DFT results

[HSE06@PBE] monoclinic ordered SnS0.5Se1.5 (space group P2/m, #10): computed band-gap energy = 1.13 eV
[DFT-PBEsol] ZrNbO4 (space group R-3m), -0.75% uniaxial strain along [11-20]: V/N = 10.5 A^3/atom
[MACE-MPA-0 (machine-learned potential)] trigonal Cu2InAlO4 (space group P-3m1, #164): lowest q = 0 optical phonon frequency ν_opt (minus sign if imaginary) = 48.40 cm^-1
[DFT-HSE06] hexagonal tungsten(IV) sulfide (space group P63/mmc, #194), ε_[1-100] = +1.5%, uniaxial: computed direct band gap = 2.232 eV; vs measured: unstrained WS2 (P63/mmc): smallest direct gap 1.97 eV (spectroscopic ellipsometry)
[PBEsol+D3(BJ)] rhombohedral Li5NCl2 (space group R-3m, #166), ε_[1-100] = +1.5%, uniaxial: V/N = 12.6 A^3/atom
[DFT-PBEsol] tetragonal La3Ti2N3O4 (space group I-4m2, #119): ΔH_f = -2.64 eV/atom
[DFT-PBEsol] KLaHfNbO6 (space group F-43m), at 1.5 GPa: density of states N(E) averaged over approximately E_F ± 0.2 eV = 0.243 states/eV per atom
[PET-OMat-S+D3(BJ) (machine-learned potential)] InGaAl2N4 (space group P3m1), +2% biaxial strain in the (0001) plane, other dimensions held: total energy per atom referenced to zero strain = 11.73 meV atom⁻¹, average in-plane stress (tensile positive) = 7.496 GPa
[DFT-PBEsol] monoclinic ordered Cd0.25Zn0.75F2 (space group C2/m, #12): lattice constant a = 9.518 Å, b-axis length = 6.475 Å, length of lattice vector c = 4.861 Å, density = 5.105 g/cm³, mean nearest-neighbour distance = 2.042 Å, lattice angle β of the conventional cell = 90.59 °
[DFT-PBEsol] triclinic tungsten triselenide (space group P-1, #2) (remark: without LO-TO splitting): highest-frequency Γ mode without LO–TO splitting = 286 cm^-1
[DFT (LDA)] CsCl-type VRu: bulk modulus = 293 GPa
[DFT-PBE] tetragonal HfZrCN (space group P4/mmm, #123): lowest q = 0 optical phonon frequency ν_opt (minus sign if imaginary) = 183.5 cm^-1